Calculated properties

crystal	space group	case	measured	method	remark	result
SnI2Cl6	I4/m	element: Sn	-	r²SCAN, calibrated	-	δ_IS(¹¹⁹Sn) 0.97 mm/s
PbZrS3	Pnma	-	-	DFT (r2SCAN)	-	ε_∞ 8.44
LaNiP	P63/mmc	element: Ni	-	DFT (r2SCAN)	-	avg. screening shift (Ni 2p3/2) -0.02 eV
PbCd5Ti7O20	P1	-	-	DFT (r2SCAN)	-	net spin moment 0.00 Bohr magnetons per atom
LiF	P42/mnm	-	LiF (Fm-3m): highest zone-centre phonon 305.2 cm⁻¹	r²SCAN+rVV10	without LO-TO splitting	maximum zone-center phonon frequency (no LO-TO splitting) 623 cm-1
NaY3SiS7	P63	-	-	r²SCAN with independent particles and HSE06's gap, where absorption reaches 1 per μm	by direct transitions alone, 0.44 eV above the indirect gap	photon energy at which the absorption coefficient reaches 1 μm⁻¹ 3.61 eV
MoGaB	Cmcm	-	-	DFT (PBEsol)	-	direction-averaged CLTE (PBEsol, full QHA, T = 300 K) 8.6 ppm/°C; magnitude ratio of negative to positive mode contributions to the CTE at 300 K (PBEsol) 0.0 %
Zr3CdN	Pm-3m	-	-	DFT (r2SCAN)	-	ΔE_f -0.90 eV/atom
caesium metagermanate (Cs2GeO3)	Cmcm	-	-	DFT (r2SCAN)	without LO-TO splitting	maximum zone-center phonon frequency (no LO-TO splitting) 834 cm-1
B2 nickel monosilicide	Pm-3m	-	-	DFT (PBEsol)	-	ratio of the resistivity along the least conductive direction to that along the most conductive 1.00; lowest principal resistivity ρ_min at 300 K (phonon scattering only) 19.69 μΩ·cm; 300 K nanowire resistivity for a square cross section 8 nm on a side 30.8 μΩ·cm
KCu8Se8	Cmmm	-	-	r²SCAN+rVV10	-	electronic DOS g(E_F) 0.61 per eV per atom
LiMg2Pt3Sb3	P3m1	-	-	DFT (r2SCAN)	-	cell volume per atom 20.3 Å³/atom
ScRu2Al2	I4/mmm	-	-	DFT (PBEsol)	-	crystallographic density D_x 6.80 g/cm^3; electronic DOS g(E_F) 0.49 per eV per atom
Cs2GeBrCl3	Aem2	-	-	DFT (r2SCAN)	-	net spin moment 0.00 Bohr magnetons per atom
plumbous bromide (PbBr2)	P-62m	-	PbBr2 (Pnma): volume 30.32 Å³/atom (diffraction)	r²SCAN+rVV10	-	cell volume per atom 29.0 Å³/atom
Ir2GaGe3	P-4m2	-	-	DFT (r2SCAN)	-	calculated band gap E_g 0.00 eV
Ca2Cu2I	P-6m2	-	-	phonons alone in PBEsol, at 300 K	-	electron λ_mfp(300 K) 10.8 nm
Lu7Y2Pd6Cu	C2/m	-	-	DFT (r2SCAN)	-	net spin moment 0.06 Bohr magnetons per atom
Cs2Sn2O3	P21	-	-	hybrid DFT (HSE06)	-	calculated smallest valence-to-conduction band separation at the same k-point 2.92 eV
Pd2ZrGa	Fm-3m	-	-	DFT (r2SCAN)	-	net spin moment 0.00 Bohr magnetons per atom
LuGe2	Cmcm	-	-	DFT (r2SCAN)	-	net spin moment 0.00 Bohr magnetons per atom
α-titanium(II) oxide	-	-	-	r²SCAN+rVV10	the magnetic order is undecided	net spin moment 0.00 Bohr magnetons per atom
Ca2MgGa2N4	Cm	-	-	DFT (r2SCAN)	-	cell volume per atom 13.5 Å³/atom
copper antimony disulphide (CuSbS2)	Cmc21	-	CuSbS2 (Pnma): formation enthalpy -126.9 kJ/mol, or -0.3288 eV/atom (powder, 298 K, EMF with a Cu+ solid electrolyte)	DFT (r2SCAN)	-	ΔE_f -0.28 eV/atom